Computed values

zirconium nitride iodide (R3̄m) by PBE+D3(BJ) => mh* (harmonic average over directions) 0.637 mₑ
Sr₂HfRuO₆ (I4/m) by revTPSS (remark: doubtful: it includes the strain energy of another functional's geometry) => E_form -2.62 eV per atom
K₃NaS₂O₈ (P3̄m1), +1.2% (101̄0) biaxial strain by optB88-vdW => theoretical band gap 5.29 eV
Hf₂ZrTiO₈ (C222), +1.5% (001) biaxial strain by DFT (r2SCAN) => strain energy 3.648 meV per atom, half-trace of the in-plane stress tensor (compression negative) 2.892 GPa
Ca₃CdF₈ (Cmmm) by DFT (PBE) => volume per atom 13.9 Å³/atom
Mn₂Co₂N (Cmmm), shear strain of +1.5% between the [010] and [100] directions by DFT (PBEsol) (remark: doubtful: the cell may not be fully relaxed) => density of states within about 0.2 eV of the Fermi energy 0.724 states/eV per atom, spin polarization P close to the Fermi level 38.85 %, strain energy 0.667 meV per atom, τ 1.464 GPa
Fe₂Pt₂Ni (I4mm) by PET-OMat-S (machine-learned potential) => second-order elastic constant C44 96.13 GPa
cobalt ditelluride (P3̄m1) by rev-vdW-DF2 => density of states within about 0.2 eV of the Fermi energy 0.510 states/eV per atom, avg. Fermi velocity vF 5.674 10⁵ m/s
SbBN2 (P-6m2), on the lattice of AlBN2 by rev-vdW-DF2 => mean nearest-neighbor separation 1.663 Å, mean Sb-site bond distance (CN = 3) 1.663 Å
PtPb₄ (Ccce) by DFT (PBEsol) => volume per atom 26.8 Å³/atom [experiment: PtPb4 (P4/nbm): volume = 26.55 Å³/atom (diffraction)]
HfWN2 (P-6m2) by DFT (PBEsol) => density of states within about 0.2 eV of the Fermi energy 0.162 states/eV per atom, avg. Fermi velocity vF 2.629 10⁵ m/s
AlBNP (P3m1), on the lattice of AlBNAs by DFT (r2SCAN) => second-order elastic constant C33 320.0 GPa, second-order elastic constant C44 87.35 GPa, Poisson's ratio (Voigt–Reuss–Hill average) 0.151, longitudinal wave speed cL in a polycrystal 10.10 km/s, transverse elastic wave velocity in the polycrystal 6.473 km/s, Debye temperature from elastic constants 915.5 K
InAl₂As₃ (P3m1), at the lattice parameters of InAl₂Sb₃ by DFT (PBE) => incompressibility 16 GPa
Fe₂PtNi (Pmm2) by DFT (PBEsol) => density of states within about 0.2 eV of the Fermi energy 0.890 states/eV per atom, avg. Fermi velocity vF 2.938 10⁵ m/s, spin polarization P close to the Fermi level -48.99 %, largest local magnetic moment (spin contribution) 2.656 μB
MgCd₃Zn₄O₈ (P3m1) by DFT (PBEsol) => cell length a 6.719 Å, lattice parameter c 5.485 Å, mass per unit volume 5.816 g/cm3, mean nearest-neighbor separation 2.003 Å, distance from zinc to the closest atom in its first coordination shell 1.954 Å, longest Zn–X distance (X = first-shell neighbor) 2.040 Å
SnSi6C7 (R3m), +3% uniaxial strain along [11-20], other dimensions held by DFT (PBE) => mh* (harmonic average over directions) 0.609 mₑ, strain energy 12.62 meV per atom, uniaxial normal stress (compression negative) 11.69 GPa
CoAl₃ (Pm3̄m), uniaxial strain ε = -3% along [111] by CHGNet 0.3.0 (machine-learned potential) => strain energy 5.040 meV per atom, uniaxial normal stress (compression negative) -4.104 GPa
In₂SeS, nanosheet by hybrid DFT (HSE06) (remark: doubtful) => conduction band minimum below the vacuum level 3.42 eV
Ag2CeAs2 (P-3m1), -1% biaxial strain in the (10-10) plane by DFT (PBE) => lowest zone-center optical phonon frequency (negative if imaginary) 69.40 cm^-1
AlIn (P4/mmm) by DFT (PBE) => density of states within about 0.2 eV of the Fermi energy 0.428 states/eV per atom, avg. Fermi velocity vF 14.56 10⁵ m/s
orthorhombic GeS (Pnma) by rVV10 => volume per atom 22.2 Å³/atom [experiment: volume = 20.54 Å³/atom (diffraction)]
diamond (carbon) by DFT (PBE) => average high-frequency dielectric constant 5.822, directionally averaged long-wavelength refractive index 2.413, extraordinary minus ordinary refractive index 0.000 [experiment: electronic permittivity = 5.5 (diamond), refractive index = 2.417 (diamond, visible light); C (graphite, P63/mmc): size of the birefringence = 0.5 (single crystal)]
PZT 50/50 (Fm3̄m) by MACE-MPA-0 (machine-learned potential) => lowest zone-center optical phonon frequency (negative if imaginary) -139.4 cm^-1
NaScMn₄As₄ (C2/m), +2% (010) biaxial strain by DFT (PBEsol) => cell length a 11.58 Å, unit cell dimension b 3.754 Å, lattice parameter c 7.703 Å, mass per unit volume 6.177 g/cm3, mean nearest-neighbor separation 2.474 Å, distance from arsenic to the closest atom in its first coordination shell 2.343 Å
Mg2CdZn3O6 (Cm), +1% biaxial strain in the (001) plane by DFT (PBEsol) => strain energy 0.579 meV per atom, half-trace of the in-plane stress tensor (compression negative) 0.915 GPa
In₆NSb₅ (P4̄m2) by PET-OMat-S (machine-learned potential) (remark: without LO-TO splitting) => top zone-centre optical mode 284 cm^-1
lead palladium oxide (Imma), uniaxial strain ε = +1.5% along [001] by DFT (PBE) => longest O–X distance (X = first-shell neighbor) 2.061 Å, average transverse strain -0.480 %
Al₆MoO₁₂ (R3̄), shear strain of +1.12% between the [112̄0] and [11̄00] directions by SCAN (remark: doubtful) => mh* (harmonic average over directions) 1.015 mₑ
NbWMoSi6 (Fmm2), +1.2% biaxial strain in the (001) plane by DFT (PBE) => volume per atom 14.3 Å³/atom
ScGaO3 (R32), +2% biaxial strain in the (0001) plane, other dimensions held by CHGNet 0.3.0 (machine-learned potential) => strain energy 12.28 meV per atom, half-trace of the in-plane stress tensor (compression negative) 8.594 GPa
molybdenum disulfide, nanosheet, ε_biax = +2.4% in plane by HSE06@PBE => IP 5.96 eV
ZrO2 (P42/nmc), +0.5% uniaxial strain along [001] by PW91 => theoretical band gap 3.92 eV [experiment: unstrained ZrO2 (tetragonal, P42/nmc): band gap = 5.8 eV]